ZnIn4P4S [No. 160] was studied in r²SCAN, where its hole mass (harmonic mean over directions) equals 0.228 m_e.
LaNiBN [No. 129] was studied in GGA-PBEsol, where its volume equals 12.6 Å³ per atom. In the lab, it shows a volume of 13.29 Å³/atom (diffraction).
MnNi2Al3 [No. 123] was studied in r²SCAN, where its density of states within about 0.4 eV of the Fermi level equals 0.442 states/eV per atom, its spin polarisation near the Fermi level equals -0.35 % and its largest spin moment on one atom equals 3.153 μB.
Within HSE, the (10-11) surface plane of Ni2Se3 [No. 167] (10.0 Å thick film) is found to have a calculated band gap of 0.00 eV.
The (11-20) surface plane of Co3Ni2Ag [No. 187] (7.6 Å thick film) was studied in GGA-PBEsol, where its density of states within about 0.2 eV of the Fermi level equals 1.177 states/eV per atom, its spin polarisation near the Fermi level equals -75.15 % and its largest spin moment on one atom equals 1.935 μB.
A sheet of PVS4 [C2/m] (2 layers) was studied in r2SCAN+D3(BJ) (remark: doubtful), where its work function equals 5.70 eV.
A neutral lithium monovacancy (VLi) in LiBaSb [No. 194] (24-atom supercell, referenced to the pure elements) was studied in HSE (remark: doubtful: it includes the strain energy of another functional's geometry), where its defect formation energy equals 1.83 eV.
Within GGA-PBEsol, the (101) surface plane of Mn8Co [No. 139] (12.5 Å thick film) (remark: doubtful) is found to have a net moment of 0.24 μB per atom.
HfPdZn4 [P6/mmm] was studied in GGA-PBEsol, where its density of states within about 0.4 eV of the Fermi level equals 0.339 states/eV per atom.
Ag10CuAu3 [No. 6] was studied in GGA-PBEsol, where its volume equals 16.4 Å³ per atom.
Within HSE, the (100) surface of ScPd7As2 [I4/mmm] (4.0 Å film) (remark: doubtful: it includes the strain energy of another functional's geometry) is found to have a surface energy of 1.22 J/m².
Within PET-OMat-S (machine-learned potential), BaFe2Si2 [I4/mmm] is found to have a lowest optical phonon at the zone centre (negative if imaginary) of 111.3 cm⁻¹.
Within GGA-PBEsol, a neutral aluminum monovacancy (VAl) (site 2 of 3) in ordered Ga0.25Al0.75N [No. 2] (32-atom supercell, referenced to the pure elements) (remark: doubtful: it relaxed to a cell whose proportions differ from the given one's by over 8%) is found to have a defect formation energy of 7.65 eV.
La6RhCo2 [No. 162] was studied in PET-OMat-S (machine-learned potential), where its volume equals 32.1 Å³ per atom.
Within HSE, dihafnium selenide [No. 194] is found to have a calculated band gap of 0.00 eV.
Within SCAN+rVV10, the (0001) surface of CoNi2Al4 [R-3m] (19.4 Å film) is found to have a density of states within about 0.2 eV of the Fermi level of 0.184 states/eV per atom.
La8Bi3Te4Se [No. 166] was studied in HSEsol, where its density of states within about 0.4 eV of the Fermi level equals 0.435 states/eV per atom.
Within GGA-PBEsol, the (100) surface plane of Sr2Cu2CoO2S2 [No. 139] (3.8 Å thick film) is found to have a net moment of 0.29 μB per atom.
Within SevenNet-l3i5 (machine-learned potential), a neutral oxygen interstitial (O_i) in Hf5ZrN5 [No. 12] (44-atom supercell, referenced to the pure elements) is found to have a defect formation energy of -4.76 eV.
Within LDA (VWN), AgSn4 [No. 68] is found to have a density of states within about 0.4 eV of the Fermi level of 0.442 states/eV per atom.
Within GGA-PBEsol, K2FeC4O4 [Fddd] is found to have a calculated widest gap near the Fermi level of 3.568 eV and a calculated gap between filled and empty levels of 3.568 eV.
A substitutional gold impurity at the zinc site (AuZn) in MgAgZn2Se4 [No. 121] (1 out of 8) was studied in r2SCAN+SOC, where its density of states within about 0.4 eV of the Fermi level equals 0.512 states/eV per atom.
Within HSE, the (010) surface plane of K2VCl3F [No. 71] (7.3 Å thick film) (remark: not the ground state) is found to have a surface energy of 0.28 J/m².
Within HSE06+D3, a sheet of Sc2Se3 [R-3m] (3 layers) is found to have a calculated smallest direct gap of 2.861 eV. When bulk Sc2Se3 (Fddd) is measured, the band gap is 2.13 eV.